Computed values

HSE06@PBE run on trigonal GeHfO4 (space group #164), external pressure of 2 GPa finished: calculated energy gap = 4.39 eV
PBE0@PBE run on hexagonal ordered In0.5Ga0.5S (space group #187) finished: calculated energy gap = 2.47 eV
DFT (PBEsol) run on rhombohedral W3Mo3Co7 (space group #160) finished: calculated energy gap = 0.00 eV
DFT (PBE) run on YbSi (space group Cmcm) (remark: 4f levels left out) finished: calculated energy gap = 0.00 eV
B3LYP run on Ge2ZrSnO6 (space group R3m), +2% biaxial strain in the (10-10) plane finished: calculated energy gap = 3.91 eV
hybrid DFT (HSE06) run on monoclinic ordered SnS1.5Se0.5 (space group #11) finished: calculated energy gap = 1.53 eV
rSCAN run on cubic ordered GaP0.25As0.75 (space group #215), in the unit cell of In4PAs3 finished: calculated energy gap = 0.00 eV [lab value: GaP0.25As0.75 (alloy, F-43m): band gap = 1.72 eV (film, photoluminescence)]
DFT (r2SCAN) run on hexagonal LuTi5 (space group #191) finished: calculated energy gap = 0.00 eV